According to PBE+D3(BJ), brucite MgH$_{2}$O$_{2}$ (uniaxially strained by -0.5% along [11-20]) has a volume of 8 Å³/atom. When unstrained MgH2O2 (P-3m1) is measured, the volume is 8.15 Å³/atom (diffraction).